1. W3MoO12 (space group Cm), at 5 GPa: DFT-r2SCAN length of lattice vector a 10.64 Å, b 10.65 Å, c 3.853 Å, crystal density 6.384 g/cm3, mean nearest-neighbour distance 1.784 Å, minimum first-shell coordination distance d_min of O 1.726 Å
2. PbSn4S5 (space group I4/mmm): DFT-PBEsol length of lattice vector a 4.085 Å, c 28.89 Å, crystal density 5.802 g/cm3, mean nearest-neighbour distance 2.843 Å, minimum first-shell coordination distance d_min of S 2.824 Å, longest S–X distance (X = first-shell neighbor) 2.957 Å [lab value: PbSn4S5 (montesite): density = 5.66 g/cm³ (natural, massive; species status uncertain)]
3. CuPt-ordered GaAlAs2 (space group R3m), -2.25% uniaxial strain along [0001]: DFT (LDA) length of lattice vector a 4.005 Å, c 19.07 Å, crystal density 4.636 g/cm3, mean nearest-neighbour distance 2.415 Å, minimum first-shell coordination distance d_min of Ga 2.417 Å, longest Ga–X distance (X = first-shell neighbor) 2.439 Å
4. Mg2Cd3Zn3O8 (space group P3m1): DFT-PBEsol length of lattice vector a 3.354 Å, c 22.04 Å, crystal density 5.489 g/cm3, mean nearest-neighbour distance 2.004 Å, minimum first-shell coordination distance d_min of Cd 2.152 Å, longest Cd–X distance (X = first-shell neighbor) 2.208 Å
5. PtNi3GeSi3 (space group Pm), +1% axial strain in the [100] direction: DFT-PBEsol length of lattice vector a 5.285 Å, b 3.430 Å, c 5.724 Å, crystal density 8.452 g/cm3, mean nearest-neighbour distance 2.321 Å, minimum first-shell coordination distance d_min of Ni 2.240 Å
6. VO2 (space group I4/m), at 5 GPa: DFT-PBE length of lattice vector a 9.926 Å, c 2.822 Å, crystal density 3.963 g/cm3, mean nearest-neighbour distance 1.832 Å, minimum first-shell coordination distance d_min of O 1.812 Å, longest O–X distance (X = first-shell neighbor) 2.072 Å [lab value: VO2 (P21/c) at ambient pressure: density = 4.65 g/cm³; VO2 (VO2 (A_H), I4/m) at ambient pressure: a = 8.476, c = 3.824 Å]
7. BFN (space group P4/mmm): DFT-PBEsol length of lattice vector a 3.994 Å, c 8.262 Å, crystal density 6.542 g/cm3, mean nearest-neighbour distance 2.139 Å, minimum first-shell coordination distance d_min of O 1.962 Å, longest O–X distance (X = first-shell neighbor) 2.169 Å
8. Li4YTaO6 (space group C2): DFT-PBEsol length of lattice vector a 5.284 Å, b 9.162 Å, c 5.369 Å, crystal density 5.377 g/cm3, mean nearest-neighbour distance 2.044 Å, angle β between the conventional lattice vectors a and c 110.7 degrees
9. Nb2W5 (space group C2/m), ε_biax = -1.5% in the (010) plane: DFT-PBEsol length of lattice vector a 9.403 Å, b 4.564 Å, c 5.201 Å, crystal density 16.53 g/cm3, mean nearest-neighbour distance 2.706 Å, minimum first-shell coordination distance d_min of Nb 2.716 Å
10. Ge7Si (space group P3m1): DFT-r2SCAN length of lattice vector a 3.981 Å, c 13.07 Å, crystal density 4.965 g/cm3, mean nearest-neighbour distance 2.436 Å
11. MgZn3S2Se2 (space group P3m1), -0.75% axial strain in the [0001] direction: DFT-PBE length of lattice vector a 3.996 Å, c 13.02 Å, crystal density 4.081 g/cm3, mean nearest-neighbour distance 2.422 Å, minimum first-shell coordination distance d_min of Se 2.459 Å, longest Se–X distance (X = first-shell neighbor) 2.514 Å
12. Ca3IrNiO7 (space group I4mm): PBE+U length of lattice vector a 3.788 Å, c 20.89 Å
13. Ge2SeTe (space group P4/mmm), pressurized to 2 GPa: DFT-r2SCAN length of lattice vector a 4.061 Å, c 5.744 Å, crystal density 6.168 g/cm3, mean nearest-neighbour distance 2.871 Å, minimum first-shell coordination distance d_min of Te 2.871 Å, longest Te–X distance (X = first-shell neighbor) 2.872 Å
14. Zn3SiGe2N6 (space group C2/m): DFT-r2SCAN length of lattice vector a 5.049 Å, b 8.748 Å, c 5.281 Å, crystal density 6.811 g/cm3, mean nearest-neighbour distance 2.011 Å, angle β between the conventional lattice vectors a and c 108.5 degrees
15. BaSrTiSnO6 (space group Pmm2): DFT (LDA) length of lattice vector a 5.593 Å, b 5.616 Å, c 4.017 Å, crystal density 6.417 g/cm3, mean nearest-neighbour distance 2.092 Å
16. MgHfSi2O7 (space group C2), -1.5% axial strain in the [010] direction: DFT-PBE length of lattice vector a 6.582 Å, b 8.366 Å, c 4.785 Å, crystal density 4.809 g/cm3, mean nearest-neighbour distance 1.714 Å, minimum first-shell coordination distance d_min of Hf 2.034 Å
17. CaCdSn (space group P-62m): DFT (LDA) length of lattice vector a 7.452 Å, c 4.565 Å, crystal density 6.154 g/cm3, mean nearest-neighbour distance 2.966 Å, minimum first-shell coordination distance d_min of Sn 2.842 Å, longest Sn–X distance (X = first-shell neighbor) 3.184 Å [lab value: a = 7.627, c = 4.7 Å (single crystal, powder XRD)]
18. In2GaAlN4 (space group Pc): DFT-PBEsol length of lattice vector a 5.718 Å, b 6.685 Å, c 5.717 Å, crystal density 6.126 g/cm3, mean nearest-neighbour distance 1.974 Å, angle β between the conventional lattice vectors a and c 108.5 degrees
19. La6CdInC2 (space group P4/mmm): DFT-PBEsol length of lattice vector a 5.165 Å, c 10.31 Å, crystal density 6.549 g/cm3, mean nearest-neighbour distance 2.793 Å, minimum first-shell coordination distance d_min of Cd 3.651 Å, longest Cd–X distance (X = first-shell neighbor) 3.652 Å
20. HfZrTaN3 (space group P3m1): DFT-PBE length of lattice vector a 3.201 Å, c 15.60 Å, crystal density 11.82 g/cm3, mean nearest-neighbour distance 2.242 Å, minimum first-shell coordination distance d_min of Hf 2.238 Å, longest Hf–X distance (X = first-shell neighbor) 2.277 Å
21. Zr2NTe (space group Pmm2): DFT-PBE length of lattice vector a 3.284 Å, b 3.434 Å, c 6.555 Å, crystal density 7.280 g/cm3, mean nearest-neighbour distance 2.533 Å, minimum first-shell coordination distance d_min of Zr 2.374 Å
22. Al2TiO5 (space group Cmc21), +3% uniaxial strain along [010]: DFT-PBEsol length of lattice vector a 3.589 Å, b 9.734 Å, c 9.510 Å, crystal density 3.635 g/cm3, mean nearest-neighbour distance 1.865 Å, minimum first-shell coordination distance d_min of Ti 1.840 Å [lab value: unstrained Al2TiO5 (Cmcm): density = 3.73 g/cm³ (theoretical (X-ray) density)]
23. γ-TiCu: DFT-PBE length of lattice vector a 3.128 Å, c 5.921 Å, crystal density 6.388 g/cm3, mean nearest-neighbour distance 2.609 Å, minimum first-shell coordination distance d_min of Ti 2.644 Å, longest Ti–X distance (X = first-shell neighbor) 3.157 Å [lab value: a = 3.12, c = 5.92 Å (B11); TiCu (amorphous): density = 6.25 g/cm³]
24. PbSi2CGe2 (space group P3m1), ε_biax = -0.8% in the (0001) plane: rVV10 length of lattice vector a 3.250 Å, c 12.69 Å, crystal density 6.017 g/cm3, mean nearest-neighbour distance 2.291 Å, minimum first-shell coordination distance d_min of Ge 2.421 Å, longest Ge–X distance (X = first-shell neighbor) 2.547 Å
25. Ge5SiN8 (space group R-3m), ε_biax = +2% in the (0001) plane: DFT-PBEsol length of lattice vector a 5.880 Å, c 14.02 Å, crystal density 5.974 g/cm3, mean nearest-neighbour distance 1.929 Å, minimum first-shell coordination distance d_min of Ge 1.872 Å, longest Ge–X distance (X = first-shell neighbor) 2.007 Å
26. Mo (space group Im-3m): DFT-PBE length of lattice vector a 3.163 Å, crystal density 10.07 g/cm3, mean nearest-neighbour distance 2.739 Å, minimum first-shell coordination distance d_min of Mo 2.739 Å, longest Mo–X distance (X = first-shell neighbor) 2.739 Å [lab value: a = 3.147 Å (body-centred cubic), density = 10.2 g/cm³ (bc cubic, 293 K)]
27. CdSbAlS4 (space group I-4): DFT-PBEsol length of lattice vector a 5.476 Å, c 11.47 Å, crystal density 3.760 g/cm3, mean nearest-neighbour distance 2.362 Å, minimum first-shell coordination distance d_min of S 2.269 Å, longest S–X distance (X = first-shell neighbor) 2.651 Å
28. Sn3SiC2 (space group P3m1), pressurized to 4 GPa: rVV10 length of lattice vector a 3.260 Å, c 12.04 Å, crystal density 6.117 g/cm3, mean nearest-neighbour distance 2.136 Å, minimum first-shell coordination distance d_min of Si 2.017 Å, longest Si–X distance (X = first-shell neighbor) 2.017 Å
29. BaCo2Sb2 (space group P4/nmm): DFT-PBE length of lattice vector a 4.576 Å, c 10.41 Å
30. B1 yttrium monoantimonide, pressurized to 2 GPa: DFT-PBEsol length of lattice vector a 6.059 Å, crystal density 6.290 g/cm3, mean nearest-neighbour distance 3.030 Å, minimum first-shell coordination distance d_min of Y 3.030 Å, longest Y–X distance (X = first-shell neighbor) 3.030 Å, ΔV/V0 -2.868 % [lab value: YSb (Fm-3m) at ambient pressure: a = 6.165 Å (diffraction), density = 5.97 g/cm³ (298 K)]
31. Ga2AlP2Sb (space group P3m1): DFT-PBE length of lattice vector a 4.054 Å, c 9.995 Å, crystal density 4.088 g/cm3, mean nearest-neighbour distance 2.430 Å
32. BaSrHf2O6 (space group P4/mmm), +1% uniaxial strain along [001]: DFT-PBEsol length of lattice vector a 4.126 Å, c 8.349 Å, crystal density 7.920 g/cm3, mean nearest-neighbour distance 2.236 Å, minimum first-shell coordination distance d_min of Sr 2.897 Å, longest Sr–X distance (X = first-shell neighbor) 2.918 Å